{"formula": "hexagonal CdTe", "xc": "GGA-PBEsol", "a-axis length [Å]": 4.585, "c [Å]": 7.520, "D_calc [g/cc]": 5.822, "avg. NN distance rNN [Å]": 2.811, "experiment": "a = 4.57, c = 7.47 Å (hexagonal), density = 5.9 g/cm³ (wurtzite, 300 K)"}
{"formula": "Ag3AsS4", "sg": "Pmn21", "case": "at 0.5 GPa", "xc": "HSE", "a-axis length [Å]": 7.870, "unit cell dimension b [Å]": 6.972, "c [Å]": 6.636, "D_calc [g/cc]": 4.805, "avg. NN distance rNN [Å]": 2.313, "smallest first-neighbour distance of arsenic [Å]": 2.171, "experiment": "Ag3AsS4 (Pmn21): a = 7.801, b = 6.973, c = 6.567 Å (diffraction, on the paper's own axes)"}
{"formula": "Sr3C", "sg": "Cmme", "case": "pressurized to 1 GPa", "xc": "r²SCAN", "a-axis length [Å]": 6.718, "unit cell dimension b [Å]": 21.30, "c [Å]": 3.856, "D_calc [g/cc]": 3.308, "avg. NN distance rNN [Å]": 2.906, "smallest first-neighbour distance of strontium [Å]": 2.600}
{"formula": "Ag2HgGeS4", "sg": "I-42m", "xc": "r²SCAN", "a-axis length [Å]": 5.633, "c [Å]": 11.67, "D_calc [g/cc]": 5.536, "avg. NN distance rNN [Å]": 2.357, "experiment": "Ag2HgGeS4 (orthorhombic): density = 5.629 g/cm³ (X-ray density)"}
{"formula": "CoOF", "sg": "P41212", "case": "FM configuration", "xc": "GGA-PBEsol", "a-axis length [Å]": 4.387, "c [Å]": 5.921, "D_calc [g/cc]": 5.474, "avg. NN distance rNN [Å]": 1.836}
{"formula": "BaCdBiF", "sg": "P4/nmm", "xc": "GGA-PBEsol", "a-axis length [Å]": 4.633, "c [Å]": 9.692, "D_calc [g/cc]": 7.626, "avg. NN distance rNN [Å]": 2.828}
{"formula": "SnSb4Te7", "sg": "P-3m1", "xc": "r²SCAN+rVV10", "a-axis length [Å]": 4.322, "c [Å]": 24.29, "D_calc [g/cc]": 6.333, "avg. NN distance rNN [Å]": 3.054, "experiment": "a = 4.295, c = 23.973 Å (powder, X-ray diffraction)"}
{"formula": "Sn2Ge5Se3Te4", "sg": "Cm", "case": "+2% biaxial strain in the (100) plane", "xc": "r²SCAN", "a-axis length [Å]": 42.23, "unit cell dimension b [Å]": 4.226, "c [Å]": 4.624, "D_calc [g/cc]": 5.424, "avg. NN distance rNN [Å]": 2.725, "smallest first-neighbour distance of germanium [Å]": 2.583}
{"formula": "La4CuO7", "sg": "C2/m", "case": "pressurized to 5 GPa", "xc": "r²SCAN", "a-axis length [Å]": 13.24, "unit cell dimension b [Å]": 4.013, "c [Å]": 9.045, "D_calc [g/cc]": 6.936, "avg. NN distance rNN [Å]": 2.180, "smallest first-neighbour distance of lanthanum [Å]": 2.260}
{"formula": "La2Pd3PtAgGa3", "sg": "Cm", "case": "-2% (001) biaxial strain", "xc": "GGA-PBEsol", "a-axis length [Å]": 8.011, "unit cell dimension b [Å]": 8.072, "c [Å]": 12.41, "D_calc [g/cc]": 9.702, "avg. NN distance rNN [Å]": 2.655, "smallest first-neighbour distance of platinum [Å]": 2.498}
{"formula": "Li2MnCl4", "sg": "I-42m", "case": "+2.4% (001) biaxial strain", "xc": "GGA-PBEsol", "a-axis length [Å]": 5.672, "c [Å]": 10.34, "D_calc [g/cc]": 2.104, "avg. NN distance rNN [Å]": 2.342, "smallest first-neighbour distance of lithium [Å]": 2.373, "distance from lithium to the furthest atom in its first coordination sphere [Å]": 2.373}
{"formula": "BeSnPSb", "sg": "Cc", "xc": "r²SCAN", "a-axis length [Å]": 8.136, "unit cell dimension b [Å]": 8.130, "c [Å]": 6.983, "D_calc [g/cc]": 4.922, "avg. NN distance rNN [Å]": 2.351, "lattice angle β of the conventional cell [degrees]": 125.0}
{"formula": "Mn3B4", "sg": "Immm", "xc": "GGA-PBEsol", "a-axis length [Å]": 2.917, "unit cell dimension b [Å]": 2.935, "c [Å]": 12.63, "D_calc [g/cc]": 6.388, "avg. NN distance rNN [Å]": 1.905, "smallest first-neighbour distance of boron [Å]": 1.704, "experiment": "a = 2.96, b = 3.032, c = 12.86 Å (diffraction, on the paper's own axes), density = 6.12 g/cm³"}
{"formula": "C14H12N2S4", "sg": "P-1", "xc": "rVV10", "remark": "doubtful", "a-axis length [Å]": 4.443}
{"formula": "Cu4MnTe3Se", "sg": "Cm", "xc": "GGA-PBEsol", "a-axis length [Å]": 8.073, "unit cell dimension b [Å]": 8.175, "c [Å]": 7.051, "D_calc [g/cc]": 6.636, "avg. NN distance rNN [Å]": 2.442, "lattice angle β of the conventional cell [degrees]": 124.0}
{"formula": "C26H10F4S4", "sg": "P21/c", "case": "pressurized to 0.5 GPa", "xc": "r²SCAN+D3(BJ)", "a-axis length [Å]": 3.728, "unit cell dimension b [Å]": 12.30, "c [Å]": 21.11, "D_calc [g/cc]": 1.830, "avg. NN distance rNN [Å]": 1.270, "smallest first-neighbour distance of sulfur [Å]": 1.703}
{"formula": "Fe2PdNi5", "sg": "Pbam", "case": "-0.5% biaxial strain in the (001) plane", "xc": "GGA-PBEsol", "a-axis length [Å]": 5.018, "unit cell dimension b [Å]": 10.02, "c [Å]": 3.555, "D_calc [g/cc]": 9.506, "avg. NN distance rNN [Å]": 2.442, "smallest first-neighbour distance of iron [Å]": 2.418}
{"formula": "MgTiRh4Zn2", "sg": "P4/mmm", "case": "P4/mmm ordering, 33% unlike pairs", "xc": "r²SCAN", "a-axis length [Å]": 4.301, "c [Å]": 5.989, "D_calc [g/cc]": 9.213, "avg. NN distance rNN [Å]": 2.612}
{"formula": "V3B4", "sg": "Immm", "xc": "r²SCAN", "a-axis length [Å]": 2.970, "unit cell dimension b [Å]": 3.029, "c [Å]": 13.16, "D_calc [g/cc]": 5.500, "avg. NN distance rNN [Å]": 1.952, "smallest first-neighbour distance of boron [Å]": 1.726, "experiment": "a = 2.982, b = 3.06, c = 13.225 Å (295 K, diffraction, on the paper's own axes), density = 5.46 g/cm³ (X-ray)"}
{"formula": "La2YAg", "sg": "I4/mmm", "xc": "GGA-PBEsol", "a-axis length [Å]": 5.220, "c [Å]": 16.93, "D_calc [g/cc]": 6.832, "avg. NN distance rNN [Å]": 3.222}
{"formula": "Pt5S3Se6Te", "sg": "P3m1", "case": "+1.5% (0001) biaxial strain", "xc": "r²SCAN+D3(BJ)", "a-axis length [Å]": 3.769, "c [Å]": 24.83, "D_calc [g/cc]": 9.096, "avg. NN distance rNN [Å]": 2.502, "smallest first-neighbour distance of sulfur [Å]": 2.456, "distance from sulfur to the furthest atom in its first coordination sphere [Å]": 2.478}
{"formula": "Mn3Al5", "sg": "Cmmm", "xc": "GGA-PBEsol", "a-axis length [Å]": 7.531, "unit cell dimension b [Å]": 7.574, "c [Å]": 3.765, "D_calc [g/cc]": 4.636, "avg. NN distance rNN [Å]": 2.592, "smallest first-neighbour distance of manganese [Å]": 2.546}
{"formula": "1T-PdSe2", "sg": "P-3m1", "case": "-1% strain applied along the [1-100] axis", "xc": "r²SCAN", "a-axis length [Å]": 3.734, "c [Å]": 5.057, "D_calc [g/cc]": 7.143, "avg. NN distance rNN [Å]": 2.520, "smallest first-neighbour distance of selenium [Å]": 2.520, "distance from selenium to the furthest atom in its first coordination sphere [Å]": 2.527, "experiment": "unstrained PdSe2 (distorted pyrite-type orthorhombic, Pbca): density = 6.77 g/cm³"}
{"formula": "cubic perovskite AlBiO3", "sg": "Pm-3m", "xc": "r²SCAN", "a-axis length [Å]": 3.757, "D_calc [g/cc]": 8.890, "avg. NN distance rNN [Å]": 2.034, "experiment": "AlBiO3 (perovskite, R3c): density = 8.201 g/cm³ (from unit-cell volume)"}
{"formula": "Mg3ZnSeS2Te", "sg": "Pmm2", "case": "Pmm2 order with 29% unlike pairs", "xc": "HSE", "a-axis length [Å]": 4.134, "unit cell dimension b [Å]": 4.181, "c [Å]": 11.63, "D_calc [g/cc]": 3.380, "avg. NN distance rNN [Å]": 2.500}
{"formula": "Co2Pt5Ni5", "sg": "C2/m", "xc": "r²SCAN", "a-axis length [Å]": 11.30, "unit cell dimension b [Å]": 3.650, "c [Å]": 8.355, "D_calc [g/cc]": 15.02, "avg. NN distance rNN [Å]": 2.560, "lattice angle β of the conventional cell [degrees]": 117.1}
{"formula": "In3GaAs2Sb2", "sg": "Fmm2", "xc": "GGA-PBEsol", "a-axis length [Å]": 8.731, "unit cell dimension b [Å]": 8.776, "c [Å]": 12.39, "D_calc [g/cc]": 5.652, "avg. NN distance rNN [Å]": 2.597, "smallest first-neighbour distance of indium [Å]": 2.654}
{"formula": "SrTa4O11", "sg": "P6322", "xc": "HSE", "a-axis length [Å]": 6.255, "c [Å]": 12.34, "D_calc [g/cc]": 7.842, "avg. NN distance rNN [Å]": 2.009, "smallest first-neighbour distance of oxygen [Å]": 1.954, "distance from oxygen to the furthest atom in its first coordination sphere [Å]": 2.059, "experiment": "a = 6.254, c = 12.332 Å (295 K, diffraction)"}
{"formula": "Pd6NiAu", "sg": "P4/mmm", "case": "alternating spin-up and spin-down (100) planes", "xc": "r²SCAN", "a-axis length [Å]": 3.894, "c [Å]": 7.837, "D_calc [g/cc]": 12.50, "avg. NN distance rNN [Å]": 2.705}
{"formula": "C30H16N9", "sg": "P-1", "xc": "r²SCAN+D3(BJ)", "a-axis length [Å]": 7.698, "unit cell dimension b [Å]": 12.97, "c [Å]": 13.17, "D_calc [g/cc]": 1.362, "avg. NN distance rNN [Å]": 1.157, "smallest first-neighbour distance of nitrogen [Å]": 1.159, "experiment": "a = 7.727, b = 13.142, c = 13.315 Å (single crystal, 100 K, single-crystal X-ray diffraction, on the paper's own axes)"}
{"formula": "CrNiF6", "sg": "R-3", "case": "-2% (0001) biaxial strain", "xc": "HSE", "a-axis length [Å]": 4.971, "c [Å]": 13.35, "D_calc [g/cc]": 3.918, "avg. NN distance rNN [Å]": 1.839, "smallest first-neighbour distance of fluorine [Å]": 1.816, "distance from fluorine to the furthest atom in its first coordination sphere [Å]": 2.002}
{"formula": "Co2Ni3Al3", "sg": "Amm2", "case": "pressurized to 10 GPa", "xc": "GGA-PBEsol", "a-axis length [Å]": 3.675, "unit cell dimension b [Å]": 7.270, "c [Å]": 6.410, "D_calc [g/cc]": 7.270, "avg. NN distance rNN [Å]": 2.380, "smallest first-neighbour distance of nickel [Å]": 2.343}